At the DFT (PBEsol) level, the (001) surface of rock-salt TiN (Fm-3m) (18.9 Å film) shows a workfunction of 2.96 eV. As measured, TiN (Fm-3m) has a work function of 4.5 eV (approximate value).

According to DFT (PBE), the (001) surface of TaW2 (Fmmm) (6.8 Å film) has a workfunction of 4.54 eV.

At the DFT (PBEsol) level, a TaTiCN(11-20) slab (R3m) (9.2 Å thick layer) shows a workfunction of 3.68 eV.

At the DFT (PBEsol) level, a rock-salt ZrN(001) slab (Fm-3m) (9.1 Å thick layer) shows a workfunction of 2.20 eV. Experimentally, ZrN (Fm-3m) has a work function of 3.9 eV.

At the DFT (PBE) level, a Bi2GaIn(001) slab (P4_2/nmc) (4.9 Å thick layer) shows a workfunction of 4.59 eV.

At the r2SCAN+D3(BJ) level, a GaTa2Sc2As(110) slab (F222) (4.5 Å thick layer) shows a workfunction of 3.84 eV.

At the PBE+D2 level, a B2 AlCo(110) slab (18.1 Å thick layer) shows a workfunction of 4.86 eV.

At the PBE+D3(BJ) level, a sheet of TiSnS4 (P2/m) (2 layers) (remark: doubtful) shows a workfunction of 6.35 eV.

At the DFT-LDA level, vanadium replacing Hf in a sheet of HfNCl (1/8 substitution) (remark: doubtful) shows a workfunction of 5.57 eV.

According to DFT (PBEsol), a GaInSb2(010) slab (Cm) (5.7 Å thick layer) has a workfunction of 4.35 eV.

At the DFT (r2SCAN) level, a D03 Fe3Si(110) slab (4.0 Å thick layer) shows a workfunction of 4.59 eV.

At the DFT (r2SCAN) level, a zinc-blende NbN(110) slab (11.8 Å thick layer) shows a workfunction of 4.29 eV. Measurements on NbN (phase not stated) find a work function of 3.92 eV.

According to DFT-LDA, an Al4Ni(10-11) slab (R-3m) (9.8 Å thick layer) has a workfunction of 4.11 eV.

At the DFT-LDA level, an arsenopyrite-type RuSbTe(001) slab (12.1 Å thick layer) shows a workfunction of 4.94 eV.

According to AM05, a B20 MnSi(001) slab (8.9 Å thick layer) has a workfunction of 4.11 eV.

At the DFT (PBE) level, a RhIr(110) slab (Pmmm) (4.4 Å thick layer) shows a workfunction of 5.31 eV.

At the rSCAN level, a Ga-I(001) slab (9.0 Å thick layer) shows a workfunction of 4.28 eV. Experimentally, Ga (Cmce) has a work function of 4.2 eV.

According to DFT (PBE), a film with its surfaces parallel to the (111) planes of Ni3Pt (~8 Å thick) has a workfunction of 5.17 eV.

At the r2SCAN+rVV10 level, a film with its surfaces parallel to the (110) planes of Ga2IrLi (~8 Å thick) shows a workfunction of 4.17 eV.

According to DFT (PBEsol), a L10 PdPt(101) slab (P4/mmm) (13.5 Å thick layer) has a workfunction of 5.61 eV.

According to DFT (PBE), the As_{S} defect (3-fold site) in a sheet of Bi4S3Te3 (1/6 substitution) (remark: doubtful) has a workfunction of 5.68 eV.

At the PBE+D3(BJ) level, a free-standing 2D crystal of SnZrS2Se2 (Pm) (1 monolayer) (remark: doubtful) shows a workfunction of 5.89 eV.

At the DFT (r2SCAN) level, the (101) surface of VSb2 (I4/mcm) (6.3 Å film) (remark: doubtful) shows a workfunction of 4.40 eV.

At the DFT (PBEsol) level, the (100) face of VO2(B) (C2/m) (5.7 Å thick layer) shows a workfunction of 5.08 eV. Experiment gives VO2 (P21/c) a work function of 4.81 eV.